Calculated properties

formula	symmetry	theory	result	experimental value
silver telluride	P2$_1$2$_1$2$_1$	r²SCAN+rVV10	incompressibility 63 GPa	Ag2Te (monoclinic beta-Ag2Te, P21/c): bulk modulus 66.48 GPa (powder, 300 K, high-pressure XRD)
K2MgBeF6	Fm-3m	r²SCAN	formation energy per atom -3.36 eV/atom	-
Ca(NH2)2	I41/amd	an optimally tuned hybrid	calculated band gap E$_g$ 5.92 eV	-
B2O3	P2	r²SCAN	crystallographic density D$_x$ 1.91 g/cc; energy above the convex hull of competing phases 27 meV atom⁻¹; cohesive energy E$_c$ 6.70 eV/atom	B2O3 (amorphous, vitreous): density 1.8766 g/cm³ (273 K); B2O3 (phase not stated): cohesive energy 3145.7 kJ/mol (298 K, enthalpy of atomisation at 298.15 K)